Simulation summary

* Ba<sub>2</sub>SiTeSe<sub>3</sub> in P2<sub>1</sub>/m: rSCAN calculated smallest direct gap 2.211 eV
* AlB<sub>4</sub>N<sub>5</sub> in I-4, +3% uniaxial strain along [001], other dimensions held: HSE06 calculated smallest direct gap 5.758 eV, hole mass (harmonic mean over directions) 0.567 m_e, energy relative to the unstrained cell 11.65 meV/atom, uniaxial stress, positive in tension 19.02 GPa
* Ca<sub>3</sub>V<sub>2</sub>O<sub>8</sub> in C2, on the lattice of Sr3V2O8: HSE06 calculated smallest direct gap 5.202 eV; vs measured: unstrained Ca3V2O8 (R3c): band gap 3.55 eV (powder, UV-vis diffuse reflectance)
* BaLuAgS3 in Cmcm, -1% biaxial strain in the (001) plane: PBEsol calculated smallest direct gap 1.719 eV